formula & space group & system & method & remark & result & expt. \\
\hline
monoclinic GaSi3C3N & Pm, No. 6 & S_i defect & r2SCAN & - & volume that one added S atom takes up 18.7 Å³; change of the cell's net moment with one S atom added 0.00 μB & - \\
tetradymite (Bi14Te13S8) & R-3 & - & HSE06 with spin-orbit coupling & - & excess of the least direct gap over the band gap by HSE06 with spin-orbit coupling 0.00 eV; narrowing of HSE06's band gap by spin-orbit coupling 0.76 eV & - \\
triclinic Ag8Hf4TaO4(PO4)7 & P1, No. 1 & - & r2SCANh & - & net magnetic moment 0.0 μB per atom & - \\
BaMg6Si2 & P4/mmm & (102) surface & r2SCAN & - & surface energy 0.7 J/m² & - \\
pyrochlore Eu2Ti2O7 & - & - & r2SCAN & - & bulk modulus 191 GPa & - \\
orthorhombic V3C2 & Cmcm, No. 63 & - & r2SCAN & - & density 6.06 g/cm³; energy above competing phases 29 meV/atom; cohesive energy 6.43 eV/atom; states at Fermi level 0.45 per eV per atom & - \\
LaOs2Si2 & I4/mmm & - & r2SCAN & - & bulk modulus 139 GPa & - \\
Na2WO4 & Fd-3m & neutral O vacancy & r2SCAN & - & change of the net moment by a vacancy 0.00 μB & - \\
Pd3S4 & Fd-3m & (311) surface & RPBE & - & surface energy 0.5 J/m² & - \\
hexagonal CdMoN2 & P6_3mc, No. 186 & (10-11)-oriented surface & r2SCAN+rVV10 & - & surface energy 1.8 J/m² & - \\
orthorhombic Sc4Se3S & Cmmm, No. 65 & - & r2SCAN & - & formation energy -1.9 eV per atom & - \\
monoclinic HgCd5O6 & C2/m, No. 12 & - & HSE06 & - & calculated least direct gap 0.33 eV; calculated band gap with spin-orbit coupling 0.24 eV & - \\
hexagonal tungsten carbide & - & - & r2SCAN+rVV10 & - & net magnetic moment 0.0 μB per atom & - \\
Mg2GeSiN4 & Pc & neutral N vacancy, N-rich & r2SCAN & - & formation energy 4.5 eV & - \\
Th4GeSe3 & I4/mmm & - & r2SCAN & - & shear modulus 36 GPa; Young's modulus 97 GPa & - \\
diaspore (aluminum oxyhydroxide) & Pnma, No. 62 & - & r2SCAN & - & calculated band gap 6.6 eV & - \\
Mg23Zn8FeTe32 & P-42m & - & HSE06 & - & calculated band gap 2.7 eV & - \\
cubic WMo & Fd-3m, No. 227 & (111)-oriented surface & r2SCAN & - & work function 4.1 eV & - \\
tetragonal NaInSe2 & I-42d, No. 122 & - & r2SCAN+rVV10 & - & bulk modulus 25 GPa & - \\
Sr6Bi3O2 & I4/mmm & - & r2SCAN+rVV10 & - & shear modulus 18 GPa; Young's modulus 48 GPa & - \\
monoclinic BaSnS2 & P2_1/c, No. 14 & - & r2SCAN & - & formation energy -1.5 eV per atom & - \\
tetragonal Mg3Ag2 & I4/mmm, No. 139 & - & r2SCAN+rVV10 & - & density 5.15 g/cm³; energy above competing phases 6 meV/atom; cohesive energy 2.52 eV/atom; states at Fermi level 0.26 per eV per atom & - \\
orthorhombic CrTaO4 (chromium tantalate) & Cmmm, No. 65 & ion: H, by: interstitial, directions: 3 & HSE06 (on a learned potential's structures, which DFT didn't relax again where its forces were small, with any size correction from that potential's own relaxations, and in HSE06's lattice) & here with no correction for the supercell's size & migration barrier for interstitial H in all three directions, by HSE06 1.443 eV & - \\
cubic OsAl & Pm-3m, No. 221 & (310)-oriented surface & r2SCAN & - & work function 4.4 eV & - \\
tetragonal CaMg3Zn12Te16 & I-4m2, No. 119 & (001)-oriented surface & r2SCAN & - & surface energy 0.4 J/m² & - \\
NaCl-type lanthanum monosulfide & - & - & r2SCAN+rVV10 & - & volume 25 Å³ per atom & volume = 24.24 Å³/atom (diffraction) \\
trigonal Lu2CH2 & P-3m1, No. 164 & - & r2SCAN & - & share of the equilibrium shape on {0001} 40.2 % & - \\
InSn2Br5 & I4/mcm & - & HSE06 & - & calculated least direct gap 3.09 eV & - \\
orthorhombic RaV2O6 & Pnma, No. 62 & - & HSE06 & - & calculated least direct gap 4.40 eV & - \\
tetragonal LaHfPt & P4/nmm, No. 129 & neutral V_La defect, La-rich & r2SCAN & - & formation energy 2.5 eV & - \\
Mg7Hg8SnO16 & C2/m & - & r2SCANh & - & calculated band gap 0.9 eV & - \\
orthorhombic Y4SiC2 & Cmcm, No. 63 & - & r2SCAN+rVV10 & - & formation energy -0.6 eV per atom & - \\